First-principles data

- cementite (iron carbide): LAK volume per atom 10.3 A^3/atom [observed: volume 9.68 Å³/atom (200 K, diffraction)]
- AgBiP2Se6 (R-3): HSE06+D3 volume per atom 24.1 A^3/atom [observed: volume 25.30 Å³/atom (293 K, diffraction)]
- La3 S4 (I-43d, #220): rVV10 volume per atom 24.4 A^3/atom [observed: volume 23.52 Å³/atom (diffraction)]
- YIG (YIG): vdW-DF2 volume per atom 12.6 A^3/atom [observed: volume 11.85 Å³/atom (diffraction)]
- cubic SrF2 (Fm-3m): PBEsol volume per atom 15.9 A^3/atom [observed: volume 16.26 Å³/atom (diffraction)]
- Cs3 Cu2 I5 (Pnma, #62): PBEsol volume per atom 40.9 A^3/atom [observed: volume 42.57 Å³/atom (diffraction)]
- B11 Li6 O22 Rb5 (C2, #5): revPBE+D3 volume per atom 12.6 A^3/atom [observed: volume 12.34 Å³/atom (153 K, diffraction)]
- Ce1 Pt1 (Cmcm, #63): HSE06+D3 volume per atom 23.1 A^3/atom [observed: volume 23.78 Å³/atom (diffraction)]